DFT results

Within r2SCAN, ordered In0.75Ga0.25Sb0.25P0.25As0.5 in No. 8 is found to have an E_form of -0.31 eV atom⁻¹. lithium hexafluoroarsenate in No. 12 was studied in DD-PBE0+SOC, where its calculated E_gap equals 12.59 eV. Within r2SCAN, Mg5Cd3C4 in P-43m (remark: doubtful: the cell and its end members may not have kept one structure) is found to have an energy relative to the composition-weighted average of Mg2C and Cd2C in their Fm-3m forms of -26.96 meV per atom. CsRbLi4F6 in No. 65 was studied in HSE06+BSE, where its refractive index at 589 nm including excitonic effects equals 1.581. Within PBEsol+D3(BJ), hexagonal La2O3 in P-3m1 (remark: without LO-TO splitting) is found to have an ω_max(Γ) of 448 1/cm. When La2O3 (P-3m1) is measured, the highest zone-centre phonon is 408 cm⁻¹ (single crystal, Raman spectroscopy). Within r2SCAN, In4Al2P3As3 in No. 156 (under 4 GPa pressure) is found to have a lowest Γ-point phonon frequency excluding acoustic modes (imaginary reported as negative) of 30.98 1/cm. Ti3C2 in No. 164 (lattice fixed to that of Zr3C2) was studied in r2SCAN (remark: doubtful: a control may not isolate what it is meant to, or may not be quite as described), where its ρλ product along [001] equals 42.30 10⁻¹⁶ Ω m². Within HSE06, GaSi3C3N in Pm is found to have a calculated E_gap of 3.62 eV. RhPd in No. 156 was studied in rev-vdW-DF2, where its atomic volume equals 14.6 Å³ per atom. FeAu2Cu in No. 123 was studied in PET-OMat-S (machine-learned potential), where its E_form equals 0.05 eV atom⁻¹. MgHfZrZn in P4mm was studied in PET-OMat-S (machine-learned potential), where its elastic stiffness c44 equals 59.79 GPa, its Poisson's ratio ν_H in the Hill approximation equals 0.263, its longitudinal acoustic velocity (polycrystalline average) equals 4.120 km/s, its polycrystalline shear wave velocity equals 2.336 km/s and its Debye temperature derived from elastic moduli equals 282.6 K. Within r2SCAN, ordered Ba0.75Sr0.25C2 in No. 5 (+3.6% shear deformation between [100] and [010]) is found to have an E_strain of 2.607 meV per atom and a shear stress τ of 1.020 GPa.